Computed values

Compound	Space group	Functional	Result	measured
Zn₃Be₂S₄Te	R3m	PET-OMAD-S (machine-learned potential)	shear modulus (Hill average) 37.18 GPa; Young's modulus (Hill average) 95.62 GPa; elastic constant C11 125.3 GPa; elastic constant C12 52.83 GPa; elastic constant C13 41.63 GPa; elastic constant C33 147.3 GPa	-
Y₄SrBaO₈	F-43m	SevenNet-l3i5 (machine-learned potential)	shear modulus (Hill average) 35.19 GPa; Young's modulus (Hill average) 94.94 GPa; highest zone-centre vibration of the computed cell 544.3 cm⁻¹; energy of mixing from BaY2O4 and SrY2O4 in the Fd-3m structure 3.808 meV/atom; Poisson's ratio (Hill average) 0.349; longitudinal speed of sound in a polycrystal 5.647 km/s	-
NiIr	P4/mmm	PET-OMAD-S (machine-learned potential)	shear modulus (Hill average) 140.8 GPa; Young's modulus (Hill average) 362.2 GPa; elastic constant C11 488.5 GPa; elastic constant C12 195.5 GPa; elastic constant C13 210.9 GPa; elastic constant C33 353.8 GPa	-
Fe₄As₃PTe₄	P1	DFT (PBEsol)	shear modulus (Hill average) 103.7 GPa; Young's modulus (Hill average) 246.9 GPa; highest zone-centre vibration of the computed cell 405.5 cm⁻¹; energy of mixing from FePTe and FeAsTe in the P21/c structure 5.218 meV/atom; Poisson's ratio (Hill average) 0.190; longitudinal speed of sound in a polycrystal 5.812 km/s	-
GaInSb₂O₈	P-1	MACE-MPA-0 (machine-learned potential)	shear modulus (Hill average) 83.46 GPa; Young's modulus (Hill average) 214.4 GPa; highest zone-centre vibration of the computed cell 749.7 cm⁻¹; Poisson's ratio (Hill average) 0.285; longitudinal speed of sound in a polycrystal 6.558 km/s; transverse speed of sound in a polycrystal 3.599 km/s	-
Ta₂NiO₆	C2/m	DFT (r2SCAN)	shear modulus (Hill average) 53.42 GPa; Young's modulus (Hill average) 141.1 GPa; largest spin moment on one atom 1.702 μB; Poisson's ratio (Hill average) 0.321; longitudinal speed of sound in a polycrystal 5.057 km/s; transverse speed of sound in a polycrystal 2.598 km/s	Ta2NiO6 (P42/mnm): ordered moment = 1.6 μB (for Ni, 1.5 K, neutron powder diffraction)
Cu₇Ag	P4/mmm	SevenNet-l3i5 (machine-learned potential)	shear modulus (Hill average) 37.54 GPa; Young's modulus (Hill average) 103.2 GPa; elastic constant C11 191.9 GPa; elastic constant C12 89.20 GPa; elastic constant C13 127.2 GPa; elastic constant C33 155.9 GPa	-
V₂Ta₅	R-3m	PET-OMAD-S (machine-learned potential)	shear modulus (Hill average) 26.76 GPa; Young's modulus (Hill average) 76.34 GPa; elastic constant C11 207.0 GPa; elastic constant C12 156.4 GPa; elastic constant C13 154.2 GPa; elastic constant C33 209.2 GPa	-